First-principles data

TiMo3S4Te4 (P3m1) (+1% uniaxial strain along [11-20], other dimensions held) was studied in r2SCAN+D3(BJ) (remark: without LO-TO splitting), where its highest-frequency Γ mode without LO–TO splitting equals 428 cm^-1.

PbHg3ZnTe5 (R3m) was studied in r2SCAN (remark: without LO-TO splitting), where its highest-frequency Γ mode without LO–TO splitting equals 168 cm^-1.

Within PET-MAD-S 1.6+D3(BJ) (machine-learned potential), Al3B2As5 (Imm2) (-1.5% biaxial strain in the (100) plane) (remark: without LO-TO splitting) is found to have a highest-frequency Γ mode without LO–TO splitting of 625 cm^-1.

WSi (P4/nmm) was studied in r2SCAN (remark: without LO-TO splitting), where its highest-frequency Γ mode without LO–TO splitting equals 389 cm^-1.

Within PBEsol, rhombohedral bismuth ferrite (remark: without LO-TO splitting) is found to have a highest-frequency Γ mode without LO–TO splitting of 562 cm^-1. When it is measured, the highest zone-centre phonon is 598.84 cm⁻¹ (R3c, E mode, highest Raman-active mode).

LiTiRhPb (F-43m) (-0.5% uniaxial strain along [001]) was studied in r2SCAN (remark: without LO-TO splitting), where its highest-frequency Γ mode without LO–TO splitting equals 381 cm^-1.

Zr2Si2TeSe (P4mm) (-2% biaxial strain in the (110) plane) was studied in r2SCAN (remark: without LO-TO splitting), where its highest-frequency Γ mode without LO–TO splitting equals 347 cm^-1.

Within HSE06, Mg2Zn2S3Se (P3m1) (remark: without LO-TO splitting) is found to have a highest-frequency Γ mode without LO–TO splitting of 387 cm^-1.

Within MACE-MPA-0 (machine-learned potential), Rb2KTlBr4 (P2/m) (on the lattice of Rb2KTlI4) (remark: without LO-TO splitting) is found to have a highest-frequency Γ mode without LO–TO splitting of 89 cm^-1.

Within HISS, Ta2MoN3 (R32) (+2% uniaxial strain along [0001]) (remark: without LO-TO splitting) is found to have a highest-frequency Γ mode without LO–TO splitting of 611 cm^-1.

Ta2GaC MAX phase (+2.4% uniaxial strain along [1-100]) was studied in PBEsol (remark: without LO-TO splitting), where its highest-frequency Γ mode without LO–TO splitting equals 690 cm^-1.

Within vdW-DF-C09, B2 YAl (remark: without LO-TO splitting) is found to have a highest-frequency Γ mode without LO–TO splitting of 239 cm^-1.

Within PET-OMat-S (machine-learned potential), LuScB2O6 (R-3) (+1% uniaxial strain along [0001]) (remark: without LO-TO splitting) is found to have a highest-frequency Γ mode without LO–TO splitting of 1198 cm^-1.

Within PBEsol, zinc germanium phosphide (ZnGeP2) (P-4m2) (+2% biaxial strain in the (001) plane) (remark: without LO-TO splitting) is found to have a highest-frequency Γ mode without LO–TO splitting of 364 cm^-1. In experiments on unstrained ZnGeP2 (I-42d), the highest zone-centre phonon is 399 cm⁻¹ (optical phonon spectroscopy).

Within r2SCAN, Sr2Ca2P2S (I4/mmm) (remark: without LO-TO splitting) is found to have a highest-frequency Γ mode without LO–TO splitting of 466 cm^-1.

TaTi2InB (P4/mmm) was studied in HISS (remark: without LO-TO splitting), where its highest-frequency Γ mode without LO–TO splitting equals 751 cm^-1.